First-principles data

HSEsol gives the (110) facet of beryllium cadmium selenide BeCdSe2 in I-42d, tetragonal (6.0-Å-thick slab) a CBM depth below vacuum of 3.46 eV.
CAM-B3LYP predicts that the neutral In vacancy (site 6 of 7) in In7As3Sb4 in Cm, monoclinic (supercell size: 42 atoms) (remark: doubtful) has a net magnetic moment of the simulation cell (spin only) of 1 μB.
GGA-PBEsol gives Sc3AuAl2 in P4/mmm a near-Fermi-level density of states (DOS, window half-width ≈ 0.4 eV) of 0.740 states/eV per atom, a Hill-averaged shear modulus GH of 40.91 GPa, a Hill Young's modulus EH of 106.7 GPa, a single-crystal elastic constant C11 of 115.5 GPa, a single-crystal elastic constant C12 of 84.92 GPa and a single-crystal elastic constant C13 of 76.00 GPa.
HSE gives PdNiGe in P-62m (remark: doubtful: it includes the strain energy of another functional's geometry) an E_form of -0.54 eV per atom.
HSE12s predicts that intermetallic CuAl3 in P-3m1, trigonal has a near-Fermi-level density of states (DOS, window half-width ≈ 0.4 eV) of 0.286 states/eV per atom.
HSE gives the scandium manganese germanide ScMnGe in I4/mmm, tetragonal (remark: doubtful: the cells may be in different spin or electronic states, so their differences needn't come from the stated change) a near-Fermi-level density of states (DOS, window half-width ≈ 0.2 eV) of 0.510 states/eV per atom, a spin polarisation near the Fermi level of -18.94 % and a largest on-site spin moment of 3.618 μB.
SG4 gives the (001) facet of tungsten molybdenum silicide WMo2Si6 in Fmmm, orthorhombic (13.6-Å-thick slab) a near-Fermi-level density of states (DOS, window half-width ≈ 0.2 eV) of 0.366 states/eV per atom.
HSE predicts that FrLiPo in P4/nmm, tetragonal has a lattice parameter along the a axis of 5.214 Å and a unit cell dimension c of 8.623 Å.
r2SCAN+rVV10 gives a Cl dopant on a S site in Ge4SSe3 in P21, monoclinic (1 out of 4) a calculated largest gap near EF of 1.088 eV and a calculated electronic gap between occupied and empty levels of 0.000 eV. Experiment gives GeS0.25Se0.75 (alloy, Pnma) a band gap of 1.27 eV (nanostructure, diffuse reflectance).
r²SCAN gives neutral Hf on the Ti site in hafnium tungsten titanium oxide HfWTi2O8 in Cmmm, orthorhombic (24-atom supercell, referenced to the pure elements) (remark: doubtful) a defect formation enthalpy ΔHf of -0.86 eV.
r²SCAN predicts that Si substituting for As in Sr2Cr3As2O2 in C2 (1 in 8) (remark: doubtful: it includes the strain energy of another functional's geometry) has a ΔE_sub of 1.54 eV.
HSE gives an Y dopant on a La site in intermetallic La2FeIn8 in P4/mmm, tetragonal (1 out of 8) (remark: not the ground state; doubtful: the cell isn't fully relaxed) a near-Fermi-level density of states (DOS, window half-width ≈ 0.4 eV) of 0.388 states/eV per atom, a spin polarisation near the Fermi level of -7.62 %, a net magnetic moment of the simulation cell (spin only) of 10.92 μB and a largest on-site spin moment of 3.086 μB.